{"compound": "S2Se2SnTi", "space_group": "P3m1", "system": "on the lattice of SnNbS2Se2", "method": "PBE+D3(BJ)", "near-Fermi-level density of states (DOS, window half-width ≈ 0.2 eV) [states/eV per atom]": 0.480}
{"compound": "AgCoZn2", "space_group": "P4/mmm", "system": "+1% biaxial strain in the (001) plane", "method": "PW91", "lowest optical-branch frequency at the BZ center (negative for an imaginary mode) [cm^-1]": 101.0}
{"compound": "Mo3P5TaW", "space_group": "P3m1", "system": "-2.4% biaxial strain in the (10-10) plane, other dimensions held", "method": "PET-MAD-S 1.6 (machine-learned potential)", "total energy per atom referenced to zero strain [meV atom⁻¹]": 28.59, "half-trace of the in-plane stress tensor (compression negative) [GPa]": -13.82}
{"compound": "ClCsO3", "space_group": "Pnma", "system": "+3.6% biaxial strain in the (001) plane", "method": "HSE06@PBE", "calculated band-gap energy [eV]": 7.30}
{"compound": "CdS3TeZn3", "space_group": "Pmm2", "system": "on the lattice of CdSn3S3Te", "method": "DFT-PBEsol", "near-Fermi-level density of states (DOS, window half-width ≈ 0.2 eV) [states/eV per atom]": 0.109}
{"compound": "zinc telluride (ZnTe)", "system": "+0.8% biaxial strain in the (001) plane", "method": "DFT-r2SCAN", "total energy per atom referenced to zero strain [meV atom⁻¹]": 0.770, "half-trace of the in-plane stress tensor (compression negative) [GPa]": 0.534}
{"compound": "stannous oxide (SnO)", "space_group": "Pmn2_1", "system": "+0.5% biaxial strain in the (010) plane", "method": "PBE+D3(BJ)", "a [Å]": 3.367, "lattice parameter b [Å]": 5.710, "lattice constant c [Å]": 3.887, "ρ [g/cm^3]": 5.986, "average nearest-neighbor distance ⟨d_NN⟩ [Å]": 2.152, "smallest first-neighbour distance of oxygen [Å]": 2.152, "experiment": "unstrained SnO (tetragonal, PbO (red) type, P4/nmm): density = 6.25 g/cm³"}
{"compound": "Al3SSeTe", "system": "two-dimensional (2D) nanosheet", "method": "HSE06@PBE", "ionization potential [eV]": 6.11}
{"compound": "GaHgSSe", "system": "two-dimensional (2D) nanosheet", "method": "BLYP", "remark": "doubtful", "workfunction [eV]": 5.07}
{"compound": "Bi2Ge2Se2Te3", "space_group": "Cm", "method": "DFT-PBE", "calculated band-gap energy [eV]": 0.16}
{"compound": "GeMg2O6Ti", "space_group": "R3", "system": "+2.4% biaxial strain in the (0001) plane", "method": "MACE-MPA-0+D3(BJ) (machine-learned potential)", "mean atomic volume [Å^3/atom]": 10.5}
{"compound": "MgScSe2I", "space_group": "I-4m2", "system": "at 1.5 GPa", "method": "GLLB-SC", "calculated direct band gap [eV]": 3.764}
{"compound": "PdPtTe4", "space_group": "P2/m", "system": "+2% biaxial strain in the (001) plane", "method": "PET-MAD-S 1.6 (machine-learned potential)", "total energy per atom referenced to zero strain [meV atom⁻¹]": 3.910, "half-trace of the in-plane stress tensor (compression negative) [GPa]": 1.225}
{"compound": "TaAs", "space_group": "I41md", "method": "DFT (LDA)", "lowest optical-branch frequency at the BZ center (negative for an imaginary mode) [cm^-1]": 127.1}
{"compound": "Co3Cu4", "space_group": "R-3m", "system": "+1% biaxial strain in the (0001) plane", "method": "DFT-PBEsol", "magnetic moment per atom [Bohr magnetons per atom]": 0.67}
{"compound": "hexagonal La2O3", "space_group": "P-3m1", "system": "-2.4% biaxial strain in the (0001) plane", "method": "PET-OMat-S+D3(BJ) (machine-learned potential)", "lowest optical-branch frequency at the BZ center (negative for an imaginary mode) [cm^-1]": 100.3}
{"compound": "F5InOSb", "space_group": "C2/m", "method": "SevenNet-0 (machine-learned potential)", "remark": "without LO-TO splitting", "top zone-centre optical mode [cm^-1]": 650}
{"compound": "eta2-AlCu", "space_group": "C2/m", "system": "+2% biaxial strain in the (001) plane", "method": "PET-OMAD-S (machine-learned potential)", "total energy per atom referenced to zero strain [meV atom⁻¹]": 6.796, "half-trace of the in-plane stress tensor (compression negative) [GPa]": 3.896}
{"compound": "Ni2GeSi", "space_group": "P21/m", "method": "PET-OMAD-S (machine-learned potential)", "mean atomic volume [Å^3/atom]": 12.5}
{"compound": "CoMn2NiP2", "space_group": "R3m", "system": "at 6 GPa", "method": "DFT-PBE", "near-Fermi-level density of states (DOS, window half-width ≈ 0.2 eV) [states/eV per atom]": 0.347, "spin polarization ratio near the Fermi energy [%]": 100, "maximum local spin moment [Bohr magnetons]": 3.374}
{"compound": "Ag5AuIn2", "space_group": "C222", "system": "+1.6% uniaxial strain along [010]", "method": "DFT-PBEsol", "remark": "doubtful: the k-mesh, or the interpolation on it, may be too coarse", "near-Fermi-level density of states (DOS, window half-width ≈ 0.2 eV) [states/eV per atom]": 0.290}
{"compound": "CuMnO2", "space_group": "P-1", "method": "PET-OMat-S (machine-learned potential)", "mean atomic volume [Å^3/atom]": 12.1, "experiment": "CuMnO2 (C2/m): volume = 11.38 Å³/atom (diffraction)"}
{"compound": "Ba2PbGeF12", "space_group": "C2/m", "system": "-4.5% uniaxial strain along [010]", "method": "SCAN", "hole effective mass m_h* harmonically averaged over directions [m_0]": 3.528}
{"compound": "ClITl2", "space_group": "Amm2", "method": "DFT-r2SCAN", "calculated direct band gap [eV]": 1.952}